First-principles data

[r2SCAN+D3(BJ)] SnW₂S₃Se₃ (#8), +0.8% isotropic strain within the (001) plane: lattice parameter a = 18.11 Å, cell length b = 3.376 Å, unit-cell parameter c = 6.600 Å, ρ = 7.124 g/cm³, avg. NN distance rNN = 2.494 Å, distance from sulfur to the closest atom in its first coordination shell = 2.449 Å
[DFT-r2SCAN] IrRu₂W (#63): lattice parameter a = 5.489 Å, cell length b = 9.467 Å, unit-cell parameter c = 4.357 Å, ρ = 16.96 g/cm³, avg. NN distance rNN = 2.682 Å
[r2SCAN+D3(BJ)] PoTeSe4 (P2/m): lattice parameter a = 6.915 Å, cell length b = 3.999 Å, unit-cell parameter c = 12.59 Å, ρ = 6.326 g/cm³, avg. NN distance rNN = 2.830 Å, interaxial angle β in the conventional cell = 100.4 deg
[DFT-r2SCAN] β-Al2TiO5 (Cmcm): lattice parameter a = 3.592 Å, cell length b = 9.347 Å, unit-cell parameter c = 9.671 Å, ρ = 3.720 g/cm³, avg. NN distance rNN = 1.849 Å, average distance d_avg from Ti to the 6 nearest atoms = 1.973 Å [experimental value: a = 3.593, b = 9.431, c = 9.637 Å (orthorhombic pseudobrookite type, powder, 300 K, Cmcm setting, time-of-flight neutron diffraction, on the paper's own axes), density 3.67 g/cm³ (orthorhombic, 298 K)]
[DFT-r2SCAN] ZnPd₂Zr₃ (#99): lattice parameter a = 3.290 Å, unit-cell parameter c = 10.25 Å, ρ = 8.264 g/cm³, avg. NN distance rNN = 2.804 Å
[DFT-PBEsol] ordered KI₀.₂₅Cl₀.₂₅Br₀.₅ (#82): lattice parameter a = 7.458 Å, ρ = 2.010 g/cm³, avg. NN distance rNN = 3.105 Å, distance from bromine to the closest atom in its first coordination shell = 3.153 Å, maximum first-shell bond length around bromine = 3.184 Å
[DFT-r2SCAN] ordered Sn₀.₂₅Si₀.₇₅ (#115), under 0.5 GPa: lattice parameter a = 4.024 Å, unit-cell parameter c = 5.740 Å, ρ = 3.626 g/cm³, avg. NN distance rNN = 2.433 Å, distance from tin to the closest atom in its first coordination shell = 2.556 Å, maximum first-shell bond length around tin = 2.556 Å
[DFT-PBEsol] Au₅Y (#216): lattice parameter a = 7.685 Å, ρ = 15.71 g/cm³, avg. NN distance rNN = 2.869 Å
[DFT-r2SCAN] cubic ThO₂, -0.75% [111] uniaxial strain: lattice parameter a = 5.598 Å, ρ = 9.998 g/cm³, avg. NN distance rNN = 2.411 Å, distance from thorium to the closest atom in its first coordination shell = 2.411 Å, maximum first-shell bond length around thorium = 2.428 Å, average lateral strain = 0.252 % [experimental value: unstrained ThO2 (Fm-3m): a = 5.6 Å; unstrained ThO2 (face-centred cubic, Fm-3m): density 10 g/cm³]
[DFT-HSE06] Zn₂CdSTe₂ (#119): lattice parameter a = 4.270 Å, unit-cell parameter c = 18.18 Å, ρ = 5.316 g/cm³, avg. NN distance rNN = 2.568 Å, distance from cadmium to the closest atom in its first coordination shell = 2.793 Å, maximum first-shell bond length around cadmium = 2.793 Å
[DFT-HSE06] ordered Cd₀.₅Hg₀.₂₅Zn₀.₂₅Se (#8), -1.6% isotropic strain within the (001) plane: lattice parameter a = 13.94 Å, cell length b = 4.196 Å, unit-cell parameter c = 7.516 Å, ρ = 6.165 g/cm³, avg. NN distance rNN = 2.556 Å, distance from mercury to the closest atom in its first coordination shell = 2.642 Å
[DFT-r2SCAN] LaTi2Ir2 (Fmmm): lattice parameter a = 6.076 Å, cell length b = 6.091 Å, unit-cell parameter c = 10.83 Å, ρ = 10.26 g/cm³, avg. NN distance rNN = 2.702 Å, average distance d_avg from Ir to the 5 nearest atoms = 2.575 Å
[DFT-HSE06] ordered Cd₀.₂₅Zn₀.₇₅O (#160), -0.8% isotropic strain within the (112̄0) plane: lattice parameter a = 3.286 Å, unit-cell parameter c = 32.65 Å, ρ = 6.030 g/cm³, avg. NN distance rNN = 1.984 Å, distance from cadmium to the closest atom in its first coordination shell = 2.132 Å, maximum first-shell bond length around cadmium = 2.188 Å
[DFT-r2SCAN] ordered Sr₀.₅Ca₀.₅F₂ (#166): lattice parameter a = 3.984 Å, unit-cell parameter c = 19.45 Å, ρ = 3.795 g/cm³, avg. NN distance rNN = 2.389 Å
[DFT-HSE06] LaThN2I (P21/m), at 3 GPa: lattice parameter a = 7.296 Å, cell length b = 4.237 Å, unit-cell parameter c = 8.253 Å, ρ = 7.127 g/cm³, avg. NN distance rNN = 2.517 Å, distance from lanthanum to the closest atom in its first coordination shell = 2.369 Å
[DFT-r2SCAN] cubic SrF₂ (#225): lattice parameter a = 5.797 Å, ρ = 4.283 g/cm³, avg. NN distance rNN = 2.510 Å, distance from strontium to the closest atom in its first coordination shell = 2.510 Å, maximum first-shell bond length around strontium = 2.510 Å [experimental value: a = 5.8 Å (300 K), density 4.24 g/cm³ (293 K)]
[DFT-r2SCAN] ZrY₂P₃ (#139), -0.5% isotropic strain within the (001) plane: lattice parameter a = 3.900 Å, unit-cell parameter c = 16.59 Å, ρ = 4.763 g/cm³, avg. NN distance rNN = 2.720 Å, distance from zirconium to the closest atom in its first coordination shell = 2.681 Å, maximum first-shell bond length around zirconium = 2.758 Å
[DFT-r2SCAN] InCu₂Ta (#225): lattice parameter a = 6.249 Å, ρ = 11.51 g/cm³, avg. NN distance rNN = 2.706 Å, distance from copper to the closest atom in its first coordination shell = 2.706 Å, maximum first-shell bond length around copper = 2.706 Å
[DFT-r2SCAN] B2 CuPd, under 16 GPa: lattice parameter a = 2.906 Å, ρ = 11.51 g/cm³, avg. NN distance rNN = 2.516 Å, distance from copper to the closest atom in its first coordination shell = 2.516 Å, maximum first-shell bond length around copper = 2.516 Å, volume change = -7.300 % [experimental value: CuPd (CsCl type (B2), Pm-3m) at ambient pressure: a = 2.995 Å]
[DFT-r2SCAN] NbFr₂SeCl₅ (#107), -1.5% [001] uniaxial strain: lattice parameter a = 7.570 Å, unit-cell parameter c = 10.49 Å, ρ = 4.391 g/cm³, avg. NN distance rNN = 2.715 Å, distance from niobium to the closest atom in its first coordination shell = 2.331 Å, maximum first-shell bond length around niobium = 2.586 Å
[DFT-r2SCAN] CuAl (#191), +2.4% [11̄00] uniaxial strain: lattice parameter a = 5.067 Å, ρ = 5.000 g/cm³, avg. NN distance rNN = 2.484 Å, distance from aluminum to the closest atom in its first coordination shell = 2.463 Å, maximum first-shell bond length around aluminum = 2.533 Å, average lateral strain = -0.698 % [experimental value: unstrained CuAl (η, C2/m): density 5.31 g/cm³]
[r2SCAN+D3(BJ)] Zr₂PSe₂ (#12): lattice parameter a = 6.460 Å, cell length b = 3.730 Å, unit-cell parameter c = 9.477 Å, ρ = 5.545 g/cm³, avg. NN distance rNN = 2.656 Å, average distance d_avg from Zr to the 6 nearest atoms = 2.662 Å
[DFT-r2SCAN] CrIr (Pmma): lattice parameter a = 4.182 Å, cell length b = 2.671 Å, unit-cell parameter c = 4.588 Å, ρ = 15.83 g/cm³, avg. NN distance rNN = 2.566 Å
[DFT-PBEsol] MgY2GeO6 (R-3): lattice parameter a = 5.425 Å, unit-cell parameter c = 12.87 Å, ρ = 5.632 g/cm³, avg. NN distance rNN = 1.970 Å
[DFT-r2SCAN] HgTe (F-43m): lattice parameter a = 6.574 Å, ρ = 7.673 g/cm³, avg. NN distance rNN = 2.847 Å, average distance d_avg from Hg to the 4 nearest atoms = 2.847 Å [experimental value: a = 6.453 Å, density 8.21 g/cm³ (zincblende)]
[DFT-HSE06] ScLuB₂O₆ (#148), +1% [0001] uniaxial strain: lattice parameter a = 4.823 Å, unit-cell parameter c = 15.97 Å, ρ = 5.226 g/cm³, avg. NN distance rNN = 1.537 Å, distance from scandium to the closest atom in its first coordination shell = 2.124 Å, maximum first-shell bond length around scandium = 2.124 Å
[DFT-r2SCAN] In₂Au (#140): lattice parameter a = 6.791 Å, unit-cell parameter c = 5.784 Å, ρ = 10.62 g/cm³, avg. NN distance rNN = 2.931 Å [experimental value: In2Au (Fm-3m): density 10.3 g/cm³]
[DFT-r2SCAN] Ge₂BiSbTe₅ (#8): lattice parameter a = 13.72 Å, cell length b = 6.132 Å, unit-cell parameter c = 9.688 Å, ρ = 6.283 g/cm³, avg. NN distance rNN = 2.815 Å, interaxial angle β in the conventional cell = 133.7 deg
[DFT-PBEsol] Mn₄TiSc (#216), -3% isotropic strain within the (111) plane: lattice parameter a = 6.697 Å, ρ = 6.933 g/cm³, avg. NN distance rNN = 2.464 Å, distance from titanium to the closest atom in its first coordination shell = 2.726 Å, maximum first-shell bond length around titanium = 2.996 Å, out-of-plane strain normal to (111) = 3.653 %
[DFT-r2SCAN] B2NP (Pmn21), at 9 GPa: lattice parameter a = 2.841 Å, cell length b = 5.013 Å, unit-cell parameter c = 4.683 Å, ρ = 3.317 g/cm³, avg. NN distance rNN = 1.663 Å, distance from nitrogen to the closest atom in its first coordination shell = 1.567 Å
[DFT-HSE06] Cs5AuO2Te (P4/mmm): lattice parameter a = 5.999 Å, unit-cell parameter c = 9.830 Å, ρ = 4.793 g/cm³, avg. NN distance rNN = 2.773 Å
[rVV10] ordered Sn₀.₂₅Ge₀.₇₅Te (#156): lattice parameter a = 8.241 Å, unit-cell parameter c = 4.539 Å, ρ = 5.269 g/cm³, avg. NN distance rNN = 2.843 Å